Simulation summary

1. Ti3Ir2NiIn2Si in Amm2, Pm site ordering, fraction of unlike pairs = 30%: r2SCAN unit cell dimension a 3.031 Å, b-axis lattice constant 12.76 Å, unit cell dimension c 7.272 Å, crystal density 9.974 g/cm³, mean nearest-neighbor separation 2.531 Å
2. Mg2Cd5STe6 in Cm: r2SCAN unit cell dimension a 32.52 Å, b-axis lattice constant 4.553 Å, unit cell dimension c 6.390 Å, crystal density 5.040 g/cm³, mean nearest-neighbor separation 2.725 Å, lattice angle β of the conventional cell 101.2 degrees
3. In3Ga2Sb5 in I-4m2: r2SCAN unit cell dimension a 4.517 Å, unit cell dimension c 32.00 Å, crystal density 5.558 g/cm³, mean nearest-neighbor separation 2.744 Å
4. Pb3CdSnS5 in R3m: HSE06 unit cell dimension a 4.121 Å, unit cell dimension c 50.52 Å, crystal density 6.793 g/cm³, mean nearest-neighbor separation 2.889 Å
5. La2NiSnO6 in P4/mmm: PBEsol unit cell dimension a 3.943 Å, unit cell dimension c 8.003 Å, crystal density 7.358 g/cm³, mean nearest-neighbor separation 2.098 Å
6. IrF4 in Fdd2, -1% (100) biaxial strain: r2SCAN unit cell dimension a 9.340 Å, b-axis lattice constant 9.636 Å, unit cell dimension c 5.609 Å, crystal density 7.058 g/cm³, mean nearest-neighbor separation 1.926 Å, shortest Ir–neighbor distance in the first coordination shell 1.873 Å [lab value: IrF4 (Fdd2): a = 9.64 Å (296 K, X-ray powder diffraction, on the paper's own axes)]
7. Al5N4P in I-4m2: r2SCAN unit cell dimension a 3.252 Å, unit cell dimension c 22.66 Å, crystal density 3.074 g/cm³, mean nearest-neighbor separation 1.956 Å
8. Hf2SnS4Te2 in P3m1, -2.4% (0001) biaxial strain: r2SCAN+D3(BJ) unit cell dimension a 3.658 Å, unit cell dimension c 18.97 Å, crystal density 6.490 g/cm³, mean nearest-neighbor separation 2.614 Å, shortest S–neighbor distance in the first coordination shell 2.504 Å, largest S–ligand distance in the first coordination shell 2.574 Å